{"compound": "B2La2N2PdRh", "space_group": "C222", "method": "r2SCAN+D3(BJ)-ATM", "density of states within about 0.4 eV of the Fermi level [states/eV per atom]": 0.297, "energy relative to the P-4m2 order [meV/atom]": -5.707}
{"compound": "HfO8TiZr2", "space_group": "C222", "system": "biaxially strained by +1.5% in the (010) plane", "method": "GW (G0W0@r2SCAN)", "calculated band gap [eV]": 4.73}
{"compound": "CO2-III", "system": "under an applied pressure of 4 GPa", "method": "HSE06+D3", "volume [Å³/atom]": 11.8, "experiment": "CO2 (Pa-3) at ambient pressure: volume = 14.82 Å³/atom (150 K, diffraction)"}
{"compound": "Al2CuSbSe2", "space_group": "I-4m2", "method": "PET-MAD-S 1.6 (machine-learned potential)", "lowest optical phonon at the zone centre (negative if imaginary) [cm⁻¹]": 62.79}
{"compound": "Al7CaMgSr", "space_group": "P-4m2", "system": "under an applied pressure of 6 GPa", "method": "DFT-r2SCAN", "lattice constant a [Å]": 4.252, "lattice constant c [Å]": 22.43, "density [g/cm³]": 2.793, "mean distance to the nearest neighbour [Å]": 2.702, "shortest distance from Ca to its first shell of neighbours [Å]": 3.237, "longest distance from Ca to its first shell of neighbours [Å]": 3.557}
{"compound": "Mn2ZnC", "space_group": "R-3m", "method": "DFT (LDA)", "density of states within about 0.2 eV of the Fermi level [states/eV per atom]": 0.688, "mean Fermi velocity [10⁵ m/s]": 2.222, "spin polarisation near the Fermi level [%]": 8.54, "largest spin moment on one atom [μB]": 1.894}
{"compound": "Au3Ti", "space_group": "Pmmn", "method": "EAM (force field)", "lowest optical phonon at the zone centre (negative if imaginary) [cm⁻¹]": 47.82}
{"compound": "orthorhombic BeN2Si", "space_group": "Pna21", "system": "biaxially strained by -0.5% in the (010) plane", "method": "DFT-r2SCAN", "volume [Å³/atom]": 8.3, "experiment": "unstrained BeN2Si (Pna21): volume = 8.36 Å³/atom (diffraction)"}
{"compound": "GaRhZr", "space_group": "P63/mmc", "method": "DFT-HSE06", "formation energy [eV/atom]": -0.93}
{"compound": "Hf2MoO8Ti", "space_group": "C222", "method": "DFT-HSE06", "magnetic moment [μB/atom]": 0.17}
{"compound": "CoPt3Si8Ti2W2", "space_group": "C2/m", "system": "under an applied pressure of 4 GPa", "method": "GAM", "calculated band gap [eV]": 0.00}
{"compound": "Co3Ni3Ru2", "space_group": "Pmmm", "method": "DFT-r2SCAN", "remark": "doubtful: it includes the strain energy of another functional's geometry", "formation energy [eV/atom]": 0.13}
{"compound": "GeSSe3Sn", "space_group": "P21/m", "method": "MACE-MPA-0+D3(BJ) (machine-learned potential)", "remark": "without LO-TO splitting", "highest zone-center phonon [cm-1]": 298}
{"compound": "Al3GaLa2Rh4", "space_group": "P-4m2", "method": "DFT-PBEsol", "density of states within about 0.2 eV of the Fermi level [states/eV per atom]": 0.552, "shear modulus (Hill average) [GPa]": 30.74, "Young's modulus (Hill average) [GPa]": 85.14, "elastic constant C11 [GPa]": 172.9, "elastic constant C12 [GPa]": 91.01, "elastic constant C13 [GPa]": 102.4}
{"compound": "zircon-type LuO4V", "space_group": "I41/amd", "system": "uniaxial strain ε = -1% along [110]", "method": "SevenNet-0 (machine-learned potential)", "volume [Å³/atom]": 13.0, "experiment": "unstrained LuO4V (I41/amd): volume = 12.80 Å³/atom (298 K, diffraction)"}
{"compound": "C16Cl8N2", "space_group": "P-1", "method": "DFT (LDA)", "hole mass (harmonic mean over directions) [m_e]": 5.451}
{"compound": "CuMo4Ti5", "space_group": "P4/mmm", "method": "MS1", "remark": "doubtful: it includes the strain energy of another functional's geometry", "formation energy [eV/atom]": -0.07}
{"compound": "CoMn4Ni4Pt", "space_group": "P4/m", "method": "DFT-PBEsol", "remark": "not the ground state", "magnetic moment [μB/atom]": 1.56}
{"compound": "PdSi2V2", "space_group": "P4/mbm", "method": "BEEF-vdW", "calculated band gap [eV]": 0.00}
{"compound": "Mo4W5", "space_group": "P-3m1", "system": "on the lattice of Ta4W5", "method": "DFT-PBEsol", "density of states within about 0.2 eV of the Fermi level [states/eV per atom]": 0.546, "shear modulus (Hill average) [GPa]": 125.7, "Young's modulus (Hill average) [GPa]": 321.0, "elastic constant C11 [GPa]": 404.8, "elastic constant C12 [GPa]": 154.8, "elastic constant C13 [GPa]": 163.3}
{"compound": "Mn5Co6Si", "space_group": "Immm", "method": "BEEF-vdW", "density of states within about 0.4 eV of the Fermi level [states/eV per atom]": 0.642, "spin polarisation near the Fermi level [%]": 77.60, "largest spin moment on one atom [μB]": 2.912}
{"compound": "NbTaW2", "space_group": "Pmmm", "system": "biaxially strained by +3% in the (001) plane, cell otherwise fixed", "method": "DFT-PBEsol", "calculated band gap [eV]": 0.00}
{"compound": "Cs2NaNbOF5", "space_group": "I4mm", "system": "+0.5% uniaxial strain along [110]", "method": "DFT-r2SCAN", "lattice constant a [Å]": 6.323, "lattice constant c [Å]": 8.719, "density [g/cm³]": 4.695, "mean distance to the nearest neighbour [Å]": 2.260, "shortest distance from O to its first shell of neighbours [Å]": 1.776, "longest distance from O to its first shell of neighbours [Å]": 1.776}
{"compound": "OSn", "space_group": "Pmn21", "system": "+6.75% shear deformation between [100] and [001]", "method": "r2SCAN+rVV10", "electron effective mass [m_e]": 0.35}